Computed values

MS2 gives SrAg3Ga2 (P6/mmm, no. 191) an atomic volume of 21 A^3/atom.
vdW-DF predicts that LiCa2AgCl6 (R3, no. 146) (at p = 1 GPa) has an atomic volume of 26 A^3/atom.
HSE06+D3(BJ) gives Ta2Sn2S7Se (P3m1) (at 2 GPa) an atomic volume of 19 A^3/atom.
DFT-r2SCAN predicts that Y8Te3 (C2/m, no. 12) (-1% equibiaxial strain in (100)) has an atomic volume of 30 A^3/atom.
rMS-RPBEl gives TiZn7 (Fm-3m, no. 225) an atomic volume of 15 A^3/atom.
SOGGA predicts that Si5Se5S (Cm, no. 8) has an atomic volume of 19 A^3/atom.
DFT-r2SCAN gives Rb3CrO4 (I-42m, no. 121) an atomic volume of 21 A^3/atom.
SevenNet-l3i5 (machine-learned potential) predicts that ordered PbCd2Se1.5Te1.5 (Cm, no. 8) (at p = 1.5 GPa) has an atomic volume of 32 A^3/atom.
DFT-r2SCAN predicts that Sc3VRu4 (R-3m, no. 166) (+1.5% equibiaxial strain in (0001)) has an atomic volume of 16 A^3/atom.
DFT-r2SCAN predicts that MgAgZn2Se4 (Ama2, no. 40) has an atomic volume of 24 A^3/atom.
PET-MAD-S 1.6 (machine-learned potential) gives La2Fe2CoPtB4 (C222, no. 21) an atomic volume of 14 A^3/atom.
optPBE-vdW gives ScZn4As2 (P42/mnm) an atomic volume of 19 A^3/atom.
r2SCAN+rVV10 gives PdS6Br2 (P-1) an atomic volume of 24 A^3/atom.
DFT-r2SCAN gives Hf4NbGa3 (I4/mmm, no. 139) an atomic volume of 18 A^3/atom.
DFT-HSE06 gives Ga2TeSe2 (P1) an atomic volume of 28 A^3/atom. In experiments on Ga2TeSe2 (I41md), the volume is 28.26 Å³/atom (diffraction).
EAM (force field) predicts that FeCoPt (P63/mmc, no. 194) has an atomic volume of 12 A^3/atom.
PET-OMat-S (machine-learned potential) gives Cu3BiTe4 (C2/m, no. 12) an atomic volume of 25 A^3/atom.
HISS predicts that Y3Sc3Al2N8 (R3m, no. 160) (uniaxial [1-100] strain of +1.5%) has an atomic volume of 12 A^3/atom.
DFT-HSE06 gives Sr2LaTaO6 (C2/m, no. 12) (-1% equibiaxial strain in (001)) an atomic volume of 15 A^3/atom.
DFT-r2SCAN predicts that Zn3SiGe2C3S3 (P31m) (P31m order with 33% unlike pairs) has an atomic volume of 15 A^3/atom.
DFT-r2SCAN predicts that NbMoWPt2Si6 (P1, no. 1) (P1 atomic arrangement with 0% mixed pairs) has an atomic volume of 14 A^3/atom.
DFT-PBEsol predicts that Ba3Mg3In2Ga (P-62m) (+1% biaxial strain in the (11-20) plane) has an atomic volume of 31 A^3/atom.
DFT (LDA) predicts that MnRh4CuGa2 (P4/mmm, no. 123) has an atomic volume of 13 A^3/atom.
rVV10 gives C13H12N2O2 (P-1, no. 2) (at p = 1 GPa) an atomic volume of 9 A^3/atom. Experimentally, C13H12N2O2 (P-1) at ambient pressure has a volume of 10.06 Å³/atom (298 K, diffraction).